DFT-r2SCAN predicts that orthorhombic Cr9C7N2 in Immm, orthorhombic has a G-modulus of 157 GPa and a Young's modulus E of 392 GPa.
DFT-r2SCAN predicts that Rb3Sc(PO4)2 in P-3m1 (remark: without LO-TO splitting) has a top zone-centre optical mode of 1139 cm⁻¹.
DFT-r2SCAN gives BaSiI in I-4 a volume per atom of 42.6 Å3/atom.
r²SCAN+U gives monoclinic NiPbNa2O4 in C2/c, monoclinic a B0 of 111 GPa.
DFT-r2SCAN gives the (210) surface of AgNbO3 in Pmc21 an IP of 6.51 eV.
DFT-r2SCAN predicts that hexagonal Hg7Na in P-6m2, hexagonal has a B0 of 23 GPa.
r²SCAN+rVV10 predicts that a (100) slab of tetragonal GeTe2 (germanium ditelluride) in I-42d, tetragonal has a surface energy γ of 0.39 J m⁻².
DFT-r2SCAN gives orthorhombic SrTa2O6 (strontium metatantalate) in Amm2, orthorhombic a net magnetic moment μ of 0.00 μB per atom.
DFT-PBEsol gives orthorhombic AgTe5 in Cmcm, orthorhombic an electrical resistivity at 300 K of 33.5 uOhm cm.
DFT-r2SCAN gives thallium(I) nitrate-III(110) surface a surface energy γ of 0.15 J m⁻².
Boltzmann equation in PET-OMat, on a structure that the potential relaxed and DFT didn't predicts that triclinic Fe2F5 in P-1, triclinic (temperature: 300) (remark: without scattering by spins) has a Tr(κL)/3 at 300 K (BTE, ML interatomic potential) of 1.81 W/(m K), a largest eigenvalue of the κl tensor at 300 K (MLIP + BTE) of 2.30 W/(m K), a min. principal κL (300 K, BTE, MLIP) of 1.04 W/(m K), a max/min LTC anisotropy at 300 K (MLIP-BTE) of 2.21, an average lattice thermal conductivity without isotope scattering at 300 K from the Boltzmann transport equation with a machine-learned interatomic potential of 1.81 W/(m K) and a BTE-calculated a-axis lattice thermal conductivity κL at T = 300 K using a machine learning potential (MLP) of 2.29 W/(m K).
revTPSS predicts that trigonal BaK4Cs in P-3m1, trigonal has a volume per atom of 78.2 Å3/atom.
anisotropic Eliashberg theory in r²SCAN predicts that BaPr2Se3 in P-3m1 has a superconducting transition temperature from anisotropic Eliashberg theory with the r2SCAN functional of 0.5 K.
DFT-r2SCAN gives orthorhombic OsTm3 in Pnma, orthorhombic a volume per atom of 25.0 Å3/atom.
r²SCAN with independent particles and r²SCANh's gap gives chalcopyrite ZnGeAs2 in I-42d (gap: own, wavelength: 589, thickness: 500) a polarization-dependent absorption edge shift of 0.10 eV, an absorption coefficient at 589 nm of 7.40 per μm, a photovoltaic efficiency limit for an absorber thickness of 500 nm of 29.0 % and a high-frequency dielectric constant ε∞ in the independent-particle approximation of 11.87.
DD-r²SCANH with spin-orbit coupling predicts that monoclinic AlAuHgMgO4 in P2/m, monoclinic has a computed electronic band gap of 1.88 eV.
DFT-r2SCAN predicts that rhombohedral PbBa2SbO6(0001) surface in R-3, rhombohedral has a surface energy γ of 0.51 J m⁻².
DFT-PBEsol gives cubic Sn13Ga10Sr4(111) surface in I-43m, cubic a surface energy γ of 0.57 J m⁻².
DFT-r2SCAN predicts that MgAl4Ti5N10 in P3m1 has a ρ_calc of 4.29 g cm⁻³, an energy relative to competing phases of 32 meV atom⁻¹, a cohesive energy per atom of 6.09 eV/atom and a density of states at the Fermi level of 0.22 per eV per atom.
r²SCAN+rVV10 predicts that kyawthuite (bismuth antimonate) has a volume per atom of 12.9 Å3/atom. Experimentally, BiSbO4 (C2/c) has a volume of 12.86 Å³/atom (293 K, diffraction).
DFT-r2SCAN predicts that trigonal LaGeSbO6 in P312, trigonal (temperature: 300, grain: 20) has a lattice thermal conductivity along the most conductive direction at 300 K (BTE, r2SCAN) of 10.07 W/(m K), a direction-averaged phonon thermal conductivity of the isotopically pure crystal at 300 K from the Boltzmann transport equation with r2SCAN of 9.28 W/(m K), a r2SCAN BTE 4ph share of heat-carrying phonon scattering at T = 300 K of 4.3 %, a phonon mean free path at which the normalized cumulative κL reaches 0.5 (BTE with r2SCAN, T = 300 K) of 30.2 nm, a κph,a (300 K, r2SCAN BTE) of 10.07 W/(m K) and a lattice thermal conductivity along the b axis at 300 K (BTE, r2SCAN) of 10.07 W/(m K).
DFT-HSE06 gives hexagonal RaGeO3 in P6_3/mmc, hexagonal a computed smallest direct gap of 5.17 eV.
DFT-HSE06 predicts that B4O3N2 in Cm has a computed electronic band gap of 5.68 eV.
G0W0@r²SCAN gives cubic Ag3MgY4 in Im-3m, cubic (start: r²SCAN) a G0W0 electron lifetime at 2 eV of 3.5 fs, a single-shot GW inelastic MFP of excited electrons at 2 eV of 1.3 nm, a τh at 2 eV (G₀W₀) of 2.8 fs, a hole IMFP at 2 eV (G0W0) of 1.7 nm and a single-shot GW inelastic MFP of excited electrons at 5 eV of 0.3 nm.
DFT-r2SCAN predicts that orthorhombic Co3Mn2VGe3(101) surface in Ima2, orthorhombic has a surface energy γ of 1.66 J m⁻².
Boltzmann equation in PET-MAD, on a structure that the potential relaxed and DFT didn't gives orthorhombic Cu2SiTe3 in Cmc2_1, orthorhombic (temperature: 300) a Tr(κL)/3 at 300 K (BTE, ML interatomic potential) of 6.10 W/(m K), a largest eigenvalue of the κl tensor at 300 K (MLIP + BTE) of 6.79 W/(m K), a min. principal κL (300 K, BTE, MLIP) of 5.58 W/(m K), a max/min LTC anisotropy at 300 K (MLIP-BTE) of 1.22, an average lattice thermal conductivity without isotope scattering at 300 K from the Boltzmann transport equation with a machine-learned interatomic potential of 6.22 W/(m K) and a mean relative phonon linewidth at 300 K (BTE, machine-learning potential) of 1.35 %.
r²SCAN+rVV10 predicts that monoclinic (NO)(PF6) (nitrosonium hexafluorophosphate) in P2_1, monoclinic has a volume per atom of 11.5 Å3/atom.
the Bethe-Salpeter equation (on r²SCAN's bands) gives monoclinic NdAsO3 in P2_1/m, monoclinic an Eb^BSE (lowest singlet exciton) of 0.403 eV, an energy separation from S1 to the first bright excitonic state of 67 meV, a splitting between the lowest singlet and the first non-dark singlet of 67 meV and a singlet–triplet exchange splitting of the lowest exciton of 344.2 meV.
r²SCAN, quasi-harmonic to first order predicts that orthorhombic TbB3O6 (terbium metaborate) in Pbcn, orthorhombic has a direction-averaged linear expansion coefficient αL(300 K) computed with the r2SCAN functional of 5.8 ppm/K, an average linear thermal expansion coefficient from 300 to 1000 K calculated with r2SCAN of 7.3 ppm/K, a r2SCAN Grüneisen parameter γ at 300 K of 0.92, a r2SCAN thermal pressure coefficient at 300 K of 2.19 MPa/K, a linear thermal expansion coefficient along the a axis at 300 K (r2SCAN) of 1.2 ppm/K and a coefficient of thermal expansion αb in the b direction at 300 K calculated with r2SCAN of 11.6 ppm/K.
DFT-r2SCAN predicts that trigonal Mg7Sc3N2 in P-3m1, trigonal has an electrical resistivity at 300 K of 15.0 uOhm cm.
DFT-PBEsol gives the (20-21) surface of ZrTiInC in P63mc a surface energy γ of 1.97 J m⁻².
r²SCAN+rVV10 gives CsRb2TlNd4Te8 in C2/m a ρ_calc of 5.63 g cm⁻³ and an energy relative to competing phases of 9 meV atom⁻¹.